Substitutional Te on the Se site (site 3 of 3) in ordered SrS0.25Se0.75 (P2/c) (1/12 substitution) was studied in DFT-HSE06, where its calculated largest energy gap near the Fermi level equals 3.034 eV and its calculated E_LUMO − E_HOMO equals 3.034 eV.
In the lab, undoped Li2O (Fm-3m) shows a band gap of 8.0 eV. Within HISS, substitutional P on the O site in anticotunnite dilithium oxide (dopant: P, 6.25%) is found to have a calculated largest energy gap near the Fermi level of 4.210 eV, a calculated E_LUMO − E_HOMO of 2.333 eV, a net spin magnetic moment per cell of 1 Bohr magnetons and a maximum site-projected spin moment of 0.428 Bohr magnetons.
Bi2Ge3O9 (P63/m) was studied in r²SCAN+rVV10, where its calculated largest energy gap near the Fermi level equals 3.666 eV and its calculated E_LUMO − E_HOMO equals 3.666 eV.
Within DFT-HSE06, Ca substituting for Sc (site 1 of 2) in Sc2TiO5 (Cmc21) (1 in 12) (remark: doubtful) is found to have a calculated largest energy gap near the Fermi level of 2.606 eV.
Ca4In8O15N (P1) was studied in DFT-r2SCAN (remark: doubtful), where its calculated largest energy gap near the Fermi level equals 1.022 eV.
Substitutional La on the Ba site in Ba3Sr3As4P2 (P-62m) (1/9 substitution) was studied in r²SCAN+D3(BJ)-ATM, where its calculated largest energy gap near the Fermi level equals 0.473 eV and its calculated E_LUMO − E_HOMO equals 0.000 eV.
Experiment gives undoped Sb2S3 (stibnite, Pnma) a band gap of 1.72 eV. Within B3PW91, Si substituting for Sb (3-fold site) in stibnite Sb2S3 (Pnma) (1 in 16) is found to have a calculated largest energy gap near the Fermi level of 1.625 eV, a calculated E_LUMO − E_HOMO of 1.625 eV, a net spin magnetic moment per cell of 1 Bohr magnetons and a maximum site-projected spin moment of 0.255 Bohr magnetons.
Within DFT-PBEsol, substitutional Si on the P site (site 1 of 6) in In2GaP3 (Cm) (dopant: Si, 5.56%) is found to have a calculated largest energy gap near the Fermi level of 0.774 eV and a calculated E_LUMO − E_HOMO of 0.000 eV.
Substitutional Ga on the Zn site (site 1 of 3) in CdHg2Zn3S6 (P3m1) (1/12 substitution) was studied in DFT-HSE06, where its calculated largest energy gap near the Fermi level equals 1.158 eV and its calculated E_LUMO − E_HOMO equals 0.000 eV.
Measurements on undoped Gd2Ti2O7 (cubic pyrochlore, Fd-3m) find a band gap of 3.5 eV. Substitutional F on the O site (next to 4 Gd) in gadolinium titanate pyrochlore (1/28 substitution) was studied in DFT-PBEsol, where its calculated largest energy gap near the Fermi level equals 2.719 eV and its calculated E_LUMO − E_HOMO equals 0.000 eV.
Experimentally, Li3TaO4 (alloy, Fm-3m) has a band gap of 4.65 eV. Within DFT-HSE06, trilithium tantalate (I-43m) is found to have a calculated largest energy gap near the Fermi level of 6.039 eV and a calculated E_LUMO − E_HOMO of 6.039 eV.
A neutral Ca-on-Pb antisite in Sr2CaPbSe4 (P2/m) (32-atom supercell) was studied in vdW-DF-cx, where its calculated largest energy gap near the Fermi level equals 2.320 eV and its calculated E_LUMO − E_HOMO equals 2.320 eV.
CaScCuS3 (Cmcm) was studied in HISS, where its calculated largest energy gap near the Fermi level equals 2.358 eV and its calculated E_LUMO − E_HOMO equals 2.358 eV.
Within HISS+SOC, ordered Sc0.4Ga0.4Al0.2N (C2/m) is found to have a calculated largest energy gap near the Fermi level of 3.450 eV and a calculated E_LUMO − E_HOMO of 3.450 eV.
Within DFT-HSE06, Cs2LuAgCl6 (Fm-3m) is found to have a calculated largest energy gap near the Fermi level of 5.343 eV and a calculated E_LUMO − E_HOMO of 5.343 eV.
In experiments on CeFe4As12 (Im-3), the band gap is 0.01 eV (filled skutterudite, polycrystal, resistivity). Within optB86b-vdW, filled skutterudite CeFe4As12 is found to have a calculated largest energy gap near the Fermi level of 0.288 eV and a calculated E_LUMO − E_HOMO of 0.288 eV.